First-principles data

r²SCAN predicts that the Ta-W-Rh compound Ta$_{3}$W$_{2}$Rh (P4/mmm) has an absorptive part of the interband relative permittivity at 0.5 eV of 65, an absorptive part of the interband relative permittivity at 0.75 eV of 62, an absorptive part of the interband relative permittivity at 1 eV of 55, an absorptive part of the interband relative permittivity at 1.25 eV of 44, an absorptive part of the interband relative permittivity at 1.5 eV of 37 and an absorptive part of the interband relative permittivity at 2 eV of 33. r²SCAN+U gives FeMgAgLaO$_{6}$ (Pc) an average volume per atom of 12.0 Å^3/atom. r²SCAN+rVV10 predicts that BaLa$_{2}$Te$_{4}$ (barium lanthanum telluride) (Cmcm) has a splitting of the top two valence bands of 0.02 eV. r²SCAN gives Co4Ni4Pt5 (I4/m) an orbital-resolved DOS at E$_{F}$ for Co 3d (eV⁻¹ per Co atom) of 0.90, an orbital-resolved DOS at E$_{F}$ for Ni 3d (eV⁻¹ per Ni atom) of 0.60 and an orbital-resolved DOS at E$_{F}$ for Pt 5d (eV⁻¹ per Pt atom) of 0.32. r²SCAN gives Rh$_{3}$Zn$_{2}$Ge (rhodium zinc germanide) (Cmmm) a V$_{zz}$ at the Ge nucleus of -1.01 ×10²¹ V/m², an EFG asymmetry parameter η at the Ge site of 0.09, a magnitude of C$_{Q}$(Ge) of 4.79 MHz and a highest pure quadrupole resonance frequency of germanium of 0.798 MHz. r²SCAN+rVV10 gives BaCuAs (barium copper arsenide) (P2$_{1}$3) a ΔH$_{f}$ of -0.85 eV/atom. r²SCAN predicts that hcp Os has an Os 5d PDOS per atom integrated over occupied states of 6.8 and a DOS-weighted average of E − E$_{F}$ over occupied Os 5d states of -3.95 eV. r²SCAN+U gives CaCrP$_{2}$O$_{8}$ (P$\bar{3}$) a net spin moment of 0.17 μB/atom. r²SCAN gives tetragonal CuMgO2 (I4_1/amd, No. 141) a dE_g/dP of 0.8 meV/GPa, a calculated change in band gap per unit volumetric strain of -0.11 eV, a calculated logarithmic volume derivative of the minimum direct bandgap of -0.61 eV, a logarithmic volume derivative of the magnetic moment of 0.07 and a bulk modulus (K) of 139 GPa. r²SCAN+rVV10 gives C$_{10}$H$_{10}$O$_{6}$ (P$\bar{1}$) a ΔH$_{f}$ of -0.48 eV/atom. r²SCAN+U gives KMoO$_{5}$PCl (P4/nmm) an average Bader charge of K of 0.90 e, an average Bader charge of Mo of 2.65 e, an average Bader charge of P of 3.89 e, an average Bader charge of O of -1.34 e and an average Bader charge of Cl of -0.75 e. r²SCAN predicts that the Sr-Mg-Au-Ga compound SrMg$_{2}$AuGa (I4mm) has a L* (CIELAB colour) of 86, a colour parameter a* of 1, a color parameter b* of 4 and a C*$_{ab}$ of 4. r²SCAN gives PdPt7Bi2Sb2 (I4/mmm) a ħω_p of 4.33 eV, an rms band velocity at the Fermi level of 5.09 ×10⁵ m/s, a λ × ρ$_{0}$ of 15.2 ×10⁻¹⁶ Ω m², a ħω_p,min of 2.56 eV, a largest intraband plasma frequency of 4.98 eV and a product of resistivity and electron mean free path along the most favourable axis of 11.9 ×10⁻¹⁶ Ω m². r²SCAN+rVV10 predicts that C$_{14}$H$_{24}$N$_{6}$O$_{12}$S$_{2}$Zn (P$\bar{1}$) has a magnitude of C$_{Q}$(S) of 35.4 MHz and a highest pure quadrupole resonance frequency of sulfur of 18.3 MHz. r²SCAN predicts that NbPdP2 (Pnma) has a ΔH$_{f}$ of -0.78 eV/atom. r²SCAN+U shifted to the HSE06 gap predicts that K$_{2}$CoN$_{2}$O$_{4}$Cl$_{2}$ (P$\bar{1}$) has a RI at 589 nm (vibration direction 39° from b) of 1.56, an index of refraction at 48° to the a-axis for a wavelength of 589 nm of 1.61 and an index of refraction at 47° to the a-axis for a wavelength of 589 nm of 1.81. r²SCAN+rVV10 predicts that HgCN2 (P21/c) has an average volume per atom of 15.0 Å^3/atom. Experimentally, HgCN2 (P21/c) has a volume of 15.25 Å³/atom (diffraction). r²SCAN gives the Ca-Rh-In-Sn compound Ca$_{2}$Rh$_{2}$InSn$_{3}$ (Cm) a shear modulus μ of 38.5 GPa, a Young's modulus of 98.9 GPa, a Poisson's ratio of 0.28, a calculated density of 7.07 g/cm³, a bulk modulus (K) of 74.8 GPa and an A$_{U}$ of 0.74. HSE06 predicts that Cu$_{5}$Sc$_{5}$O$_{13}$ (copper scandium oxide) (P1) has a calculated minimum direct band gap of 0.89 eV. r²SCAN predicts that the Sc-Cu-Ga compound Sc$_{6}$Cu$_{5}$Ga (Cmmm) has an abs. cross section per particle volume (small sphere in water, 400–700 nm) of 22 μm²/μm³ and an abs. cross section per particle volume (small sphere in water, 700–1350 nm) of 10 μm²/μm³. r²SCAN gives Ni$_{8}$ZnGe$_{2}$ (nickel zinc germanide) (Immm) an energy width ΔE of the hyperbolic window of 0.00 eV and an interband ε$_{2}$ averaged over 800–2500 nm of 53. r²SCAN gives the Mg-Zn-In compound Mg$_{7}$Zn$_{2}$In$_{2}$ (C2/m) a R(450 nm) of 87 %, a R(550 nm) of 86 %, a R(633 nm) of 85 % and a R(650 nm) of 85 %. HSE06 predicts that K$_{2}$YbMgP$_{2}$ (potassium ytterbium magnesium phosphide) (P$\bar{4}$m2) has a calculated minimum direct band gap of 1.57 eV, a calculated band gap including spin-orbit coupling of 1.00 eV and a calculated smallest direct gap including spin–orbit coupling (SOC) of 1.07 eV. r²SCAN predicts that ZrTiO$_{4}$ (zirconium titanium oxide) (C2/m) has an elastic constant C$_{44}$ of 29.8 GPa, an elastic constant C$_{55}$ of 39.1 GPa, an elastic constant C$_{66}$ of 40.4 GPa, an elastic constant C$_{15}$ of 6.3 GPa, an elastic constant C$_{25}$ of 0.0 GPa and an elastic constant C$_{35}$ of 16.8 GPa. r²SCAN predicts that La$_{2}$SnSi$_{2}$ (lanthanum tin silicide) (P4/mbm) has a bulk modulus K of 66 GPa. r²SCAN shifted to the HSE06 gap gives CaTeO$_{3}$ (P2$_{1}$) a refractive index at 589 nm for light polarized almost perpendicular to the bc plane of 1.84, a refractive index at 589 nm at 8° to the c axis of 1.90 and a refractive index n$_{b}$ at 589 nm of 1.93. r²SCAN predicts that the Ni-Zn-Ga compound Ni$_{12}$Zn$_{3}$Ga (P4/mmm) has a V$_{zz}$ at the Ga nucleus of -0.32 ×10²¹ V/m², an EFG asymmetry parameter η at the Ga site of 0.00, a magnitude of C$_{Q}$(Ga) of 1.33 MHz and a highest pure quadrupole resonance frequency of gallium of 0.667 MHz. r²SCAN predicts that Sc2Ni3Pt3 (Pmmm) has a ρλ along the worst axis of 20.1 ×10⁻¹⁶ Ω m² and a current spin polarization of -7 %. r²SCAN+rVV10 gives C$_{14}$H$_{15}$N$_{3}$S (P$\bar{1}$) an effective hole mass 14° away from the [01$\bar{1}$] direction of 3.8 m0 and a m$_{h}$* (22° from b*) of 23 m0. r²SCAN gives NiGe (P4/nmm) a L* (CIELAB colour) of 79, a colour parameter a* of 2, a color parameter b* of 5 and a C*$_{ab}$ of 6. r²SCAN+rVV10 predicts that Cs$_{3}$GdO$_{3}$ (cesium gadolinium oxide) (C2/m) has an average volume per atom of 26.5 Å^3/atom. r²SCAN shifted to the HSE06 gap predicts that NiPu2O8 (C2/m) has a static refractive index n(0) of 2.60, a high-frequency relative permittivity of 6.75, a RI at 589 nm of 2.91, an optical anisotropy Δn in the long-wavelength limit of 0.867, an optical anisotropy Δn (589 nm) of 1.133 and a direct optical absorption onset E$_{onset}$ at 1 μm⁻¹ of 2.49 eV.